Calculated properties

We ran r²SCAN+rVV10 on CuSn₃O₄ (space group Pmm2, #25) and found that its calculated band gap is 0.0 eV. When a (112̄0)-oriented surface of PbSbAsO₆ (space group P312, #149) (d_slab = 5.2 Å) is calculated with HSE06@PBE, the calculated band gap is 4.4 eV. When a (112̄0)-oriented surface of AlHfN₂F (space group P6̄m2, #187) (d_slab = 6.6 Å) is calculated with GGA-PBE, the calculated band gap is 0.2 eV. We ran DFT-LDA on a (100)-oriented surface of TaNiAl₂ (space group I4̄m2, #119) (d_slab = 3.8 Å) and found that its calculated band gap is 0.0 eV. When ordered Ga₀.₈Al₀.₂As (space group I4̄, #82) is calculated with PBE0@PBE, the calculated band gap is 1.7 eV. When Ga0.8Al0.2As (alloy, F-43m) is measured, the band gap is 1.76 eV (film, low temperature, -400 mV bias, photocurrent onset). When the (110) surface of RbKCl2 (space group P4/mmm) (16.4 Å film) is calculated with HSE06@PBE, the calculated band gap is 6.0 eV. We ran HSE06@PBE on AlGa₅P₆ (space group Cm, #8) and found that its calculated band gap is 2.3 eV. We ran GGA-PBE on B₄Sb₃P (space group P4̄3m, #215) and found that its calculated band gap is 0.9 eV. When MnZrO₃ (space group R3c, #161) is calculated with LDA+U (remark: not the ground state), the calculated band gap is 2.9 eV. When the (100) surface of SnO2 (space group P42/nmc) (10.8 Å film) is calculated with RPBE, the calculated band gap is 0.4 eV. Experimentally, SnO2 (P42/mnm) has a band gap of 3.6 eV (n-type). When a (100)-oriented surface of NbP (space group I4₁md, #109) (d_slab = 8.4 Å) is calculated with optB88-vdW, the calculated band gap is 0.0 eV. In experiments on bulk NbP (non-centrosymmetric tetragonal, I41md), the band gap is 0 eV (metallic, no gap). We ran HSE06@PBE on ordered CsCd₀.₅Hg₀.₅Cl₃ (space group Fm3̄m, #225) and found that its calculated band gap is 1.7 eV. We ran GGA-PBE on a (111)-oriented surface of fluorite-type AuGa₂ (d_slab = 3.6 Å) and found that its calculated band gap is 0.0 eV. As measured, bulk AuGa2 (CaF2 type, Fm-3m) has a band gap of 0 eV (a metal, no gap). When the (10-10) surface of 4H-SiC (space group P63mc) (5.3 Å film, hydrogen-capped) is calculated with GGA-PBEsol, the calculated band gap is 3.0 eV. As measured, bulk SiC (4H, P63mc) has a band gap of 3.3 eV. When the (11-20) surface of Ag (space group R-3m) (7.1 Å film) is calculated with r2SCAN meta-GGA, the calculated band gap is 0.0 eV. When bulk Ag (Fm-3m) is measured, the band gap is 0 eV (a metal, no gap). When Hg₂ZnS₂Se (space group P3m1, #156) is calculated with HSE06 hybrid DFT, the calculated band gap is 0.4 eV.